Compound; Symmetry; Case; experiment; Theory; Remark; Result
Sb2Te3; R-3m; -; highest zone-centre phonon 165 cm⁻¹ (rhombohedral, Raman spectroscopy); PBE+D3(BJ); without LO-TO splitting; highest zone-center phonon frequency 168 cm⁻¹
CrVO4-type PVO4; Cmcm, No. 63; ferromagnetic configuration; -; LAK; -; calculated band gap 0.77 eV